Simulation summary

PBE predicts that HfZr in P-6m2 has a lowest optical phonon frequency at Γ (imaginary shown as negative) of 84.61 1/cm.
r2SCAN gives CuAu-I ordered InGaAs2 (under biaxial strain of +0.8% in the (001) plane) a lowest optical phonon frequency at Γ (imaginary shown as negative) of 65.71 1/cm.
PET-OMat-S (machine-learned potential) predicts that nickeline (NiAs) has a lowest optical phonon frequency at Γ (imaginary shown as negative) of 123.6 1/cm.
MACE-MPA-0 (machine-learned potential) gives tetragonal Cu2CN2 in I4/mmm a lowest optical phonon frequency at Γ (imaginary shown as negative) of -59.30 1/cm.
Experiment gives unstrained LiH (Fm-3m) an electronic permittivity of 3.6 (table mostly at 300 K) and a refractive index of 1.9 (prism indices at 436-589 nm extrapolated to infinite wavelength). PBEsol+D3(BJ) predicts that NaCl-type LiH (-0.8% strain applied along the [111] axis) has a lowest optical phonon frequency at Γ (imaginary shown as negative) of 705.0 1/cm, a mean electronic dielectric constant ε∞ of 4.889, a static refractive index n(0) averaged over directions of 2.211 and a birefringence (ne − no) of 0.001.
SevenNet-l3i5 (machine-learned potential) predicts that TaHf2WO8 in Cmm2 has a lowest optical phonon frequency at Γ (imaginary shown as negative) of 65.62 1/cm.
r2SCAN+rVV10 predicts that graphite (C) in P63/mmc (under biaxial strain of -0.5% in the (0001) plane) has a lowest optical phonon frequency at Γ (imaginary shown as negative) of 46.59 1/cm.
PBEsol predicts that tetragonal BaAl2HfO6 in P4/mmm (under an applied pressure of 5 GPa) has a lowest optical phonon frequency at Γ (imaginary shown as negative) of -214.7 1/cm.
PBEsol gives a sheet of InGaSe2 (+2% uniaxial strain along a shortest lattice vector) a lowest optical phonon frequency at Γ (imaginary shown as negative) of 43.87 1/cm.
In experiments on unstrained AlN (P63mc), the electronic permittivity is 4.6. r2SCAN gives AlN (under biaxial strain of +1.2% in the (0001) plane) a lowest optical phonon frequency at Γ (imaginary shown as negative) of 253.4 1/cm and a mean electronic dielectric constant ε∞ of 4.229.
PET-MAD-S 1.6 (machine-learned potential) gives Mg2SSe in P-4m2 a lowest optical phonon frequency at Γ (imaginary shown as negative) of 109.6 1/cm.
EAM (force field) gives C15 MgCu2 (under an applied pressure of 20 GPa) a lowest optical phonon frequency at Γ (imaginary shown as negative) of 107.0 1/cm.
Stillinger-Weber (force field) gives monoclinic HgZn3S4 in Pm ((010) in-plane biaxial strain of +3%, no out-of-plane cell relaxation) a lowest optical phonon frequency at Γ (imaginary shown as negative) of 63.14 1/cm.
LDA predicts that trigonal LuYO3 in P3m1 has a lowest optical phonon frequency at Γ (imaginary shown as negative) of 127.7 1/cm, a mean electronic dielectric constant ε∞ of 4.455, a static refractive index n(0) averaged over directions of 2.111 and a birefringence (ne − no) of -0.033.
LDA predicts that InAg3Li4S4 in P-43m has a lowest optical phonon frequency at Γ (imaginary shown as negative) of 35.33 1/cm.
PBE gives hexagonal Ru3Rh in P-6m2 a lowest optical phonon frequency at Γ (imaginary shown as negative) of 122.8 1/cm.
PET-OMAD-S (machine-learned potential) predicts that tetragonal PtS (under biaxial strain of +0.5% in the (100) plane) has a lowest optical phonon frequency at Γ (imaginary shown as negative) of 104.2 1/cm.
CHGNet 0.3.0+D3(BJ) (machine-learned potential) predicts that trigonal CdZnS2 in P3m1 has a lowest optical phonon frequency at Γ (imaginary shown as negative) of 39.56 1/cm.
In experiments on unstrained GaN (zincblende, F-43m), the electronic permittivity is 5.3 (300 K). PBEsol predicts that beta-GaN (under biaxial strain of +3% in the (001) plane) has a lowest optical phonon frequency at Γ (imaginary shown as negative) of 503.5 1/cm and a mean electronic dielectric constant ε∞ of 6.224.
PET-OMat-S (machine-learned potential) gives cubic AlIn3P4 in P-43m a lowest optical phonon frequency at Γ (imaginary shown as negative) of 64.18 1/cm.
PET-OMat-S (machine-learned potential) gives a sheet of NbWS4 a lowest optical phonon frequency at Γ (imaginary shown as negative) of 128.6 1/cm.
GFN1-xTB (tight binding) gives monoclinic Ga7BAs8 in Pm a lowest optical phonon frequency at Γ (imaginary shown as negative) of 44.55 1/cm.
SevenNet-0+D3(BJ) (machine-learned potential) predicts that monoclinic NaMgHBr2 in P2/m has a lowest optical phonon frequency at Γ (imaginary shown as negative) of 59.91 1/cm.
MACE-MPA-0 (machine-learned potential) gives cubic perovskite KNbO3 (under biaxial strain of -1% in the (001) plane) a lowest optical phonon frequency at Γ (imaginary shown as negative) of -234.1 1/cm.
PBE predicts that tetragonal CuZnO2 in P-4m2 has a lowest optical phonon frequency at Γ (imaginary shown as negative) of 105.3 1/cm.
GFN1-xTB (tight binding) gives SnSi2Ge3 in Cc a lowest optical phonon frequency at Γ (imaginary shown as negative) of 43.12 1/cm.
PET-OMat-S (machine-learned potential) gives rhombohedral Li2TaAsO6 in R3 a lowest optical phonon frequency at Γ (imaginary shown as negative) of 183.0 1/cm.
SevenNet-0 (machine-learned potential) gives InCu3O2 in Cmce a lowest optical phonon frequency at Γ (imaginary shown as negative) of -44.65 1/cm.
MACE-MPA-0+D3(BJ) (machine-learned potential) predicts that Al4Te2SeS in P3m1 (at 2 GPa) has a lowest optical phonon frequency at Γ (imaginary shown as negative) of 32.94 1/cm.
Tersoff (force field) predicts that trigonal GeSi2 in P-3m1 (under biaxial strain of +2% in the (0001) plane) has a lowest optical phonon frequency at Γ (imaginary shown as negative) of 108.5 1/cm.
Experimentally, unstrained BaTiO3 (P4mm) has an electronic permittivity of 5.76 (square of refractive index). Experimentally, unstrained BaTiO3 (orthorhombic, Amm2) has a refractive index of 2.395 (at 589 nm, least principal value). PBE gives orthorhombic BaTiO3 in Amm2 (under biaxial strain of +1.5% in the (001) plane) a lowest optical phonon frequency at Γ (imaginary shown as negative) of -171.0 1/cm, a mean electronic dielectric constant ε∞ of 5.513 and a static refractive index n(0) averaged over directions of 2.348.
PET-OMat-S (machine-learned potential) gives YMnSi in P4/nmm a lowest optical phonon frequency at Γ (imaginary shown as negative) of 129.1 1/cm.